Calculated properties

Task: estimate the DFT-PBE result for CdTaVO6 (P-1) (P-1 order with 67% unlike pairs) (remark: doubtful: it includes the strain energy of another functional's geometry).
Answer: heat of formation -2.26 eV per atom

Task: estimate the SevenNet-0 (machine-learned potential) result for MnFeCo₆ (P4/mmm, no. 123).
Answer: heat of formation -0.01 eV per atom

Task: estimate the DFT-r2SCAN result for Li3LaPAs (P3m1).
Answer: heat of formation -1.17 eV per atom

Task: estimate the rVV10 result for HgSbS₂ (R-3m, no. 166) (remark: doubtful: it includes the strain energy of another functional's geometry).
Answer: heat of formation -0.19 eV per atom

Task: estimate the DFT-PBE result for InGaNAs (Pmm2, no. 25).
Answer: heat of formation 0.03 eV per atom

Q: What does DFT-PBEsol give for GeSi₂ (Cm, no. 8)?
A: The heat of formation is 0.02 eV per atom.

Task: estimate the PBE+U result for AgHgVF6 (P-31c).
Answer: heat of formation -2.25 eV per atom

Q: What does DFT-PBE give for IrInAs (F-43m, no. 216)?
A: The heat of formation is -0.06 eV per atom.

Task: estimate the DFT-PBEsol result for InSc₅N₆ (R32, no. 155) (remark: doubtful: it includes the strain energy of another functional's geometry).
Answer: heat of formation -1.82 eV per atom

Task: estimate the DFT-PBEsol result for ZrTa7Si8 (Amm2).
Answer: heat of formation -0.36 eV per atom

Q: What does revPBE give for Li₂Cr₃NbO₈ (R-3m, no. 166) (remark: not the ground state; doubtful: it includes the strain energy of another functional's geometry)?
A: The heat of formation is -2.16 eV per atom.

Q: What does DFT (LDA) give for WO₃ (Cmcm, no. 63)?
A: The heat of formation is -2.53 eV per atom.
In the lab, WO3 (P21/c) shows a formation enthalpy of -842.9 kJ/mol.

Task: estimate the DFT-r2SCAN result for TaNb₃S₈ (Cmmm, no. 65).
Answer: heat of formation -1.08 eV per atom

Task: estimate the DFT-r2SCAN result for Y₂Sc₅GaN₈ (P4/mmm, no. 123).
Answer: heat of formation -1.79 eV per atom

Task: estimate the DFT-PBEsol result for AlPb₂NbO₆ (Pmm2, no. 25).
Answer: heat of formation -2.25 eV per atom

Task: estimate the PBE+D3(BJ) result for Hf3V2S2Se8 (P3m1).
Answer: heat of formation -1.08 eV per atom